AM05 run on tetragonal PbTe2 (I4/mcm) finished: mean atomic volume = 32.4 Å³ per atom
r2SCAN meta-GGA run on tetragonal Ni2CuGa (P4/mmm) finished: mean atomic volume = 11.3 Å³ per atom
DFT (PBEsol) run on tetragonal LaCu2BiO2Se2 (P4mm) finished: mean atomic volume = 17.1 Å³ per atom
HSE06 hybrid DFT run on monoclinic ScGe (P21/m) finished: mean atomic volume = 19.0 Å³ per atom
r2SCANh run on trigonal Sc2GaAl3P6 (P31m) finished: mean atomic volume = 22.3 Å³ per atom
MACE-MPA-0 (machine-learned potential) run on rhombohedral Pt2Au3 (R-3m), -2% biaxial strain in the (0001) plane finished: mean atomic volume = 16.7 Å³ per atom
PET-OMat-S (machine-learned potential) run on triclinic Au2In5Sn3 (P1) finished: mean atomic volume = 26.0 Å³ per atom
DFT (PBEsol) run on tetragonal InGaB2N4 (I-42m) finished: mean atomic volume = 9.1 Å³ per atom
BLYP run on tetragonal Ti4Cr (I4/m), +3% biaxial strain in the (001) plane finished: mean atomic volume = 17.2 Å³ per atom
r2SCAN meta-GGA run on orthorhombic Ba2Zn4AlGaPb2 (Amm2) finished: mean atomic volume = 24.8 Å³ per atom
PET-OMat-S (machine-learned potential) run on tetragonal BaRu2Sb2 (I4/mmm) finished: mean atomic volume = 25.2 Å³ per atom
SevenNet-l3i5 (machine-learned potential) run on Nb2MoCo (P4/mmm), +3.6% uniaxial strain along [001] finished: mean atomic volume = 16.1 Å³ per atom
r2SCAN meta-GGA run on rhombohedral GaB3N3P (R3m) finished: mean atomic volume = 8.7 Å³ per atom
PET-MAD-S 1.6 (machine-learned potential) run on C15 TaV2 (Fd-3m), +1.6% biaxial strain in the (111) plane finished: mean atomic volume = 15.2 Å³ per atom; vs experimental value: unstrained TaV2 (Fd-3m): volume 15.29 Å³/atom (diffraction)
PET-MAD-S 1.6 (machine-learned potential) run on Cs2Li2SeTe (P4mm) finished: mean atomic volume = 31.9 Å³ per atom
mBEEF run on tetragonal MoInZn2 (P4/mmm) finished: mean atomic volume = 17.1 Å³ per atom